DFT results

- NaScP2S6 in Fdd2: r2SCAN meta-GGA electron density-of-states effective mass 4.44 m₀, hole density-of-states effective mass 11.07 m₀, minimum energy separation to the next conduction band for states near the CBM 0.00 eV, smallest principal value of the conduction-band effective mass tensor 1.63 m₀, electron effective mass in the heaviest direction 17.56 m₀, splitting between the spin-up and spin-down conduction band minima 0.00 eV
- HoCuTeS in P3m1: r2SCAN+rVV10 (remark: 4f levels left out) calculated band gap E_g 1.1 eV
- Li5GaGe2O8 in Cc, pair: Ga Li: a learned potential, in random cells that it relaxed and DFT didn't ordering energy ΔE_ord from a machine-learned interatomic potential, in cells optimised with that potential and not with DFT 49 meV/atom
- ordered Mg0.75Hg0.25Te in P-43m, Ag dopant on a Mg site (Ag_Mg): r2SCAN+rVV10, against HSE06's band edges E_A − E_V 0.68 eV, ionization energy of the deepest defect level, measured from the nearer band edge 0.68 eV, defect-related photoluminescence (PL) peak energy 1.12 eV, classical energy barrier to non-radiative capture at the defect 1.63 eV
- Hf4BN3 in Pm-3m: r2SCAN meta-GGA formation energy per atom -1.7 eV/atom
- B2 ScPt(1 1 1) in Pm-3m: r2SCAN+rVV10 workfunction 3.6 eV
- Bi3RuO7 in C2221: r2SCAN+rVV10 maximum local magnetic moment 1.30 μB, net magnetization 0.00 T, energy by which FM order is favored over the best competing order -171 meV per magnetic atom
- inverse spinel Zn2SnO4 in Imma: a fit to the RPA's screening (on r2SCAN's bands) screening parameter μ 1.42 Å⁻¹
- SrZnIn2Sn in I4mm: r2SCAN+rVV10 net spin moment 0.0 μB/atom
- Sc2GaTe in Cmcm: r2SCAN+rVV10 crystallographic density D_x 5.35 g/cm^3, ΔE vs. competing phases -2 meV/atom, atomization energy per atom 4.53 eV/atom, Fermi-level density of states 0.67 per eV per atom
- ErPd5Si in P4/mmm: r2SCAN meta-GGA bulk modulus B_0 160 GPa
- Be2SnGeP4 in I-4, (102) surface: r2SCAN+rVV10 surface energy 1.2 J/m^2
- Zr2Ni2Si3(0 1 0) in Cmcm, non-spin-polarized: r2SCAN meta-GGA workfunction 4.3 eV
- V5CAs3 in P6_3/mcm: DFT (PBEsol) shear modulus of elasticity 86 GPa, Young's modulus E 224 GPa
- Ni5Ge3 in C2/c: r2SCAN meta-GGA formation energy per atom -0.3 eV/atom
- rhombohedral alite (Ca3SiO5): r2SCAN meta-GGA volume 14 A^3/atom [lab value: volume 13.10 Å³/atom (diffraction)]